Calculated properties

We ran DFT (PBEsol) on GeP3 (R-3m) and found that its unit-cell parameter a is 7.052 angstrom, its lattice constant c is 9.506 angstrom, its mass density is 4.029 g/cc, its ⟨d$_{NN}$⟩ is 2.296 angstrom and its minimum distance between any two atoms is 2.240 angstrom. Experiment gives it a = 7.05, c = 9.932 Å (diffraction).

We ran DFT (PBEsol) on Cd3S2Se (P31m) and found that its unit-cell parameter a is 7.254 angstrom and its lattice constant c is 6.827 angstrom.